DFT results

compound; symmetry; case; theory; volume per atom [A^3/atom]; experimental value
LiOH; #160; -; PBE; 7.9; LiOH (P4/nmm): volume 9.08 Å³/atom (diffraction)
VRhSr4O8; #123; -; PBE+U; 13.9; -
Sb2B3N5; #160; +2% uniaxial deformation along [0001]; SevenNet-l3i5 (machine-learned potential); 10.3; -
Ge3Si5C4; Pm; -; MS2; 13.4; -